Q: What does mBEEF give for Ca4La4IrRu (I4/mmm)?
A: The volume per atom is 36.5 Å³/atom.

Task: estimate the DFT (r2SCAN) result for Mg3ZnS4 (R-3m).
Answer: volume per atom 17.2 Å³/atom

Q: What does DFT (LDA) give for Ga2Te3 (I41md)?
A: The volume per atom is 32.9 Å³/atom.

Q: What does hybrid DFT (HSE06) give for cubic perovskite BaNbO3?
A: The volume per atom is 13.6 Å³/atom.
In the lab, it shows a volume of 13.18 Å³/atom (diffraction).

Q: What does DFT (r2SCAN) give for GaAl3As3P (Pmm2)?
A: The volume per atom is 22.2 Å³/atom.

Q: What does HISS give for LaSeO3Cl (P21/m)?
A: The volume per atom is 23.4 Å³/atom.

Q: What does DFT (LDA) give for AsPS3 (Pc) (remark: doubtful: it relaxed to a cell whose proportions differ from the given one's by over 8%)?
A: The volume per atom is 20.3 Å³/atom.

Task: estimate the WC result for ordered SrCdSi0.5Ge0.5 (P4mm).
Answer: volume per atom 25.2 Å³/atom

Task: estimate the PET-OMAD-S (machine-learned potential) result for ordered Sc2Te2.5Se0.5 (C2).
Answer: volume per atom 28.3 Å³/atom

Q: What does hybrid DFT (HSE06) give for Ca3AgIn2 (P4/mmm)?
A: The volume per atom is 27.9 Å³/atom.

Q: What does r2SCAN-L give for Ti2Si (I4/mcm)?
A: The volume per atom is 15.4 Å³/atom.

Task: estimate the OFR2 result for MgHfPd2 (P4/mmm).
Answer: volume per atom 17.0 Å³/atom

Q: What does PET-OMat-S (machine-learned potential) give for RhPd5 (P4/mmm)?
A: The volume per atom is 15.1 Å³/atom.

Task: estimate the DFT (r2SCAN) result for AgHg2BSe4 (Pmn21).
Answer: volume per atom 24.1 Å³/atom

Q: What does DFT (r2SCAN) give for SrZrSi2O7 (C2)?
A: The volume per atom is 12.9 Å³/atom.
In the lab, SrZrSi2O7 (P21/c) shows a volume of 13.28 Å³/atom (295 K, diffraction).

Task: estimate the hybrid DFT (HSE06) result for Zn2ScPd2 (C2/m).
Answer: volume per atom 16.1 Å³/atom